| Compound | Space group | Case | Method | Result | experiment |
|---|---|---|---|---|---|
| Ti4C3 | R-3m | -1.5% biaxial strain in the (10-10) plane | PBEsol | lattice constant a 3.556 Å; lattice constant c 23.86 Å; density 4.416 g/cm³; mean distance to the nearest neighbour 2.055 Å; shortest distance from C to its first shell of neighbours 2.029 Å; longest distance from C to its first shell of neighbours 2.247 Å | - |
| CoZn$_3$Cr$_8$O$_{16}$ | #21 | - | PBE+U | lattice constant a 8.441 Å; lattice constant b 8.487 Å; lattice constant c 8.489 Å | - |
| cubic PdSe$_2$ | - | - | PBE | lattice constant a 6.270 Å; density 7.125 g/cm³; mean distance to the nearest neighbour 2.498 Å; shortest distance from Se to its first shell of neighbours 2.434 Å; longest distance from Se to its first shell of neighbours 2.627 Å | PdSe2 (distorted pyrite-type orthorhombic, Pbca): density 6.77 g/cm³ |
| LiNiZr2F11 | C2/m | - | PBE+U | lattice constant a 8.915 Å; lattice constant b 6.639 Å; lattice constant c 7.860 Å; β of the conventional cell 117.1 ° | - |
| orthorhombic PtSi | Pnma | +2% biaxial strain in the (001) plane | PBEsol | lattice constant a 5.696 Å; lattice constant b 3.679 Å; lattice constant c 5.804 Å; density 12.18 g/cm³; mean distance to the nearest neighbour 2.426 Å; shortest distance from Pt to its first shell of neighbours 2.426 Å | PtSi (Pnma): a = 5.595, b = 3.603, c = 5.932 Å (diffraction, on the paper's own axes); unstrained PtSi (MnP type, Pnma): density 12.4 g/cm³ |
| CsNa7Mn2O6 | C2/m | - | PBE+U | lattice constant a 11.46 Å; lattice constant b 4.345 Å; lattice constant c 11.25 Å; β of the conventional cell 90.60 ° | - |
| BaTaO$_3$ | #221 | -2% (111) biaxial strain | r2SCAN | lattice constant a 4.068 Å; density 9.043 g/cm³; mean distance to the nearest neighbour 2.195 Å; shortest distance from Ta to its first shell of neighbours 2.034 Å; longest distance from Ta to its first shell of neighbours 2.034 Å; strain normal to the (111) plane 1.936 % | - |
| BaLaCoO4 | Aea2 | - | PBE+U | lattice constant a 5.500 Å; lattice constant b 5.498 Å; lattice constant c 13.64 Å | - |
| GeSb$_2$Se$_2$Te$_2$ | - | two-dimensional crystal | PBEsol | lattice constant a 4.061 Å; mean distance to the nearest neighbour 2.839 Å; height between the outermost atoms 10.73 Å | - |
| CdZn$_4$O$_5$ | #8 | -0.8% (001) biaxial strain | PBEsol | lattice constant a 10.84 Å; lattice constant b 3.251 Å; lattice constant c 8.104 Å; density 6.011 g/cm³; mean distance to the nearest neighbour 1.988 Å; shortest distance from Zn to its first shell of neighbours 1.953 Å | - |
| In$_3$Ga$_2$As$_5$ | #8 | -1% (100) biaxial strain | PBE | lattice constant a 14.11 Å; lattice constant b 4.205 Å; lattice constant c 10.30 Å; density 5.326 g/cm³; mean distance to the nearest neighbour 2.535 Å; shortest distance from As to its first shell of neighbours 2.476 Å | - |
| γ-Mg$_2$GeO$_4$ | - | - | PBEsol | lattice constant a 8.260 Å; density 4.366 g/cm³; mean distance to the nearest neighbour 1.868 Å; shortest distance from O to its first shell of neighbours 1.790 Å; longest distance from O to its first shell of neighbours 1.790 Å | a = 8.248 Å (spinel), density 4.38 g/cm³ (spinel) |
| MnSeO5 | C2/c | - | PBE+U | lattice constant a 6.830 Å; lattice constant b 8.584 Å; lattice constant c 6.997 Å; β of the conventional cell 114.4 ° | - |
| RuNiSi$_4$ | #166 | under 4 GPa | PBEsol | lattice constant a 3.831 Å; lattice constant c 19.33 Å; density 5.517 g/cm³; mean distance to the nearest neighbour 2.336 Å; shortest distance from Ni to its first shell of neighbours 2.309 Å; longest distance from Ni to its first shell of neighbours 2.347 Å | - |
| Pr11Mn4Hg9 | Cmmm | - | PBE | lattice constant a 14.88 Å; lattice constant b 22.37 Å; lattice constant c 3.846 Å | - |
| In$_2$GaAlSb$_4$ | #160 | +2% (0001) biaxial strain | PBEsol | lattice constant a 4.570 Å; lattice constant c 43.32 Å; density 5.171 g/cm³; mean distance to the nearest neighbour 2.720 Å; shortest distance from In to its first shell of neighbours 2.809 Å; longest distance from In to its first shell of neighbours 2.829 Å | - |
| ScVGaAs | #31 | under 4 GPa | PBEsol | lattice constant a 3.690 Å; lattice constant b 6.632 Å; lattice constant c 5.110 Å; density 6.388 g/cm³; mean distance to the nearest neighbour 2.532 Å; shortest distance from As to its first shell of neighbours 2.529 Å | - |
| Au$_2$InSn | #99 | under 4 GPa | PBEsol | lattice constant a 3.895 Å; lattice constant c 5.451 Å; density 12.60 g/cm³; mean distance to the nearest neighbour 2.721 Å; mean distance from the Au site to its 10 nearest neighbours 3.049 Å | - |
| Cu3Ag3Sn2 | P4mm | at 2.5 GPa | PBE | lattice constant a 3.311 Å; lattice constant c 12.34 Å; density 9.226 g/cm³; mean distance to the nearest neighbour 2.756 Å; shortest distance from Cu to its first shell of neighbours 2.706 Å; longest distance from Cu to its first shell of neighbours 3.311 Å | - |
| α-cristobalite SiO$_2$ | #92 | -1% strain applied along the [001] axis | PBE | lattice constant a 5.088 Å; lattice constant c 7.039 Å; density 2.190 g/cm³; mean distance to the nearest neighbour 1.625 Å; shortest distance from O to its first shell of neighbours 1.625 Å; longest distance from O to its first shell of neighbours 1.625 Å | unstrained SiO2 (P41212): a = 4.973, c = 6.926 Å (diffraction); unstrained SiO2 (cristobalite, P41212): density 2.26 g/cm³ (X-ray density, phase in fly ash sintered at 1200 C, X-ray diffraction) |
| 1T-SnSe$_2$ | - | +1.5% strain applied along the [1-100] axis | PBE+D3(BJ) | lattice constant a 3.882 Å; lattice constant c 5.963 Å; density 5.956 g/cm³; mean distance to the nearest neighbour 2.732 Å; shortest distance from Sn to its first shell of neighbours 2.732 Å; longest distance from Sn to its first shell of neighbours 2.750 Å | unstrained SnSe2 (hexagonal layered, P-3m1): a = 3.81, c = 6.133 Å (powder X-ray diffraction); unstrained SnSe2 (trigonal, P-3m1): density 6.01 g/cm³ |
| Cr6Co6C | Fd-3m | - | PBE | lattice constant a 10.34 Å | - |
| In$_3$GaAl$_2$Sb$_6$ | #115 | +1% (001) biaxial strain | PBEsol | lattice constant a 4.533 Å; lattice constant c 18.68 Å; density 5.184 g/cm³; mean distance to the nearest neighbour 2.721 Å; shortest distance from Sb to its first shell of neighbours 2.688 Å; longest distance from Sb to its first shell of neighbours 2.812 Å | - |
| ScTaO4 | P-4m2 | at 4 GPa | LDA | lattice constant a 3.446 Å; lattice constant c 5.033 Å; density 8.052 g/cm³; mean distance to the nearest neighbour 2.005 Å; shortest distance from Sc to its first shell of neighbours 2.037 Å; longest distance from Sc to its first shell of neighbours 2.037 Å | - |
| BVSi2 | R3m | at 8 GPa | PBE | lattice constant a 2.957 Å; lattice constant c 18.88 Å; density 4.108 g/cm³; mean distance to the nearest neighbour 2.199 Å | - |
| PbGe | #194 | under 4.5 GPa | PBE | lattice constant a 3.871 Å; lattice constant c 7.722 Å; density 9.275 g/cm³; mean distance to the nearest neighbour 2.953 Å; mean distance from the Pb site to its 6 nearest neighbours 2.953 Å | - |
| Al$_2$NP | #187 | - | rev-vdW-DF2 | lattice constant a 3.617 Å; lattice constant c 7.185 Å; density 2.018 g/cm³; mean distance to the nearest neighbour 2.088 Å | - |
| MgPtTiO4 | Imma | - | PBEsol | lattice constant a 5.707 Å; lattice constant b 5.904 Å; lattice constant c 9.848 Å; density 6.630 g/cm³; mean distance to the nearest neighbour 1.990 Å; shortest distance from Mg to its first shell of neighbours 1.998 Å | - |
| Ti4Ni3P8 | P-4m2 | -1.6% biaxial strain in the (001) plane | PBE | lattice constant a 3.427 Å; lattice constant c 17.16 Å; density 5.068 g/cm³; mean distance to the nearest neighbour 2.372 Å; shortest distance from Ni to its first shell of neighbours 2.176 Å; longest distance from Ni to its first shell of neighbours 2.423 Å | - |
| Fe$_2$As$_3$O$_{10}$ | #11 | - | PBE+U | lattice constant a 4.978 Å; lattice constant b 8.808 Å; lattice constant c 9.456 Å; β of the conventional cell 98.50 ° | - |
| Cd$_6$S$_5$Se | #156 | - | r2SCAN | lattice constant a 4.192 Å; lattice constant c 20.46 Å; density 4.872 g/cm³; mean distance to the nearest neighbour 2.556 Å | - |
| LaIr$_3$ | #166 | - | PBEsol | lattice constant a 5.345 Å; lattice constant c 26.38 Å; density 16.39 g/cm³; mean distance to the nearest neighbour 2.735 Å; shortest distance from Ir to its first shell of neighbours 2.599 Å; longest distance from Ir to its first shell of neighbours 2.742 Å | a = 5.32, c = 26.34 Å (rhombohedral PuNi3 type, hexagonal setting, diffraction) |